First-principles data

Crystal, Space group, System, Method, Remark, Result, experimental value
TiAu4, Pnma, +1.5% biaxial strain in the (001) plane, DFT-r2SCAN, -, V/N 17.3 A^3/atom, -
HfRh, "Pmma, No. 51", -, PET-OMAD-S (machine-learned potential), doubtful: it relaxed to a cell whose proportions differ from the given one's by over 8%, E_f -0.84 eV atom⁻¹, "HfRh (Pm-3m): formation enthalpy -191.6 kJ/mol, or -0.9929 eV/atom (experimental value quoted from Topor and Kleppa)"
ordered Si1.5Sn0.5C, "P3m1, No. 156", -0.75% biaxial strain in the (0001) plane, DFT (LDA), -, calculated Eg 0.00 eV, -
CdInLiSe3, "Cm, No. 8", +1% biaxial strain in the (010) plane, DFT-r2SCAN, -, calculated smallest direct gap 1.496 eV, -
SnPtS4, P3m1, -3% biaxial strain in the (0001) plane, B3LYP, -, calculated Eg 2.09 eV, -
CaO8Rb2Se2, "R-3m, No. 166", -, GLLB-SC, -, electron effective mass m* 0.62 m_e, -
Hf2N6W3Zr, "P-62m, No. 189", -, DFT-r2SCAN, -, density 13.60 g cm⁻³; mean nearest-neighbour distance 2.200 angstrom; lattice parameter along the a axis 5.090 angstrom; unit-cell parameter c 5.898 angstrom; mean W-site bond distance (CN = 6) 2.155 angstrom, -
LiBSe2, I-42d, -0.5% uniaxial strain along [001], DFT (LDA), -, electron effective mass m* 0.39 m_e, -
beta-Ge3N4, P63/m, +3.6% shear strain between [1-100] and [11-20], DFT-PBEsol, -, strain energy per atom 3.460 meV per atom; shear stress component 2.458 GPa, -
ordered Hf0.25Zr0.75Se3, "Cm, No. 8", +1.5% uniaxial strain along [010], r2SCAN+D3(BJ), -, hole eff. mass (directional harmonic avg.) 0.654 m_e; strain energy per atom 2.073 meV per atom; uniaxial tensile stress (negative in compression) 1.834 GPa, -
CsSbH, C2/m, -, DFT-r2SCAN, -, electron effective mass m* 0.52 m_e, -
α-cristobalite O2Si, "P4_12_12, No. 92", +3% shear strain between [001] and [110], Tersoff (force field), -, strain energy per atom 1.935 meV per atom; shear stress component 1.350 GPa, -
Co3Ti, "I4/mmm, No. 139", -, DFT-PBEsol, -, K0 208 GPa, -
CCr2O4Ti2Zr, "Imm2, No. 44", -, DFT-PBEsol, -, DOS near EF (about ±0.2 eV) 0.612 states/eV per atom; spin polarisation of the electronic states near the Fermi level 27.49 %; maximum local spin moment 1.976 μB, -
C4H6, "C2/m, No. 12", -, DD-PBE0, -, calculated smallest direct gap 8.285 eV, -
SrGeS2, P4/mmm, -, DFT-HSE06, doubtful: it includes the strain energy of another functional's geometry, E_f -1.11 eV atom⁻¹, -
Hf2NbVO8F2, Cm, at 2 GPa, r2SCANh, -, calculated Eg 4.30 eV, -
Sc3Sn, "Pm-3m, No. 221", -, OFR2, -, DOS near EF (about ±0.2 eV) 2.047 states/eV per atom; ⟨vF⟩ 1.964 10⁵ m/s, -
AlRu2Ti3, "P4/mmm, No. 123", -, PET-OMat-S (machine-learned potential), -, K0 164 GPa, -
Cl6FeMg, "R-3, No. 148", spins ferromagnetic, DFT-PBEsol, -, lattice parameter along the a axis 5.905 angstrom; unit-cell parameter c 15.95 angstrom; density 3.030 g cm⁻³; mean nearest-neighbour distance 2.264 angstrom, -
HfMn4Ti6Zr, "I4/mmm, No. 139", at 10 GPa, DFT-r2SCAN, -, lattice parameter along the a axis 4.187 angstrom; unit-cell parameter c 19.72 angstrom; density 7.462 g cm⁻³; mean nearest-neighbour distance 2.570 angstrom; shortest bond length from Mn to its first coordination sphere 2.472 angstrom; longest Mn bond length in the first coordination shell 2.571 angstrom, -
ordered GaSe0.75S0.25, "P6_3mc, No. 186", -, PET-OMAD-S+D3(BJ) (machine-learned potential), -, V/N 22.2 A^3/atom, -
NOSn4, "I4_1md, No. 109", -, vdW-DF2, -, E_f -0.01 eV atom⁻¹, -
Tl2TeCl4Br2, I4/mmm, -, GLLB-SC, -, hole eff. mass (directional harmonic avg.) 1.821 m_e, -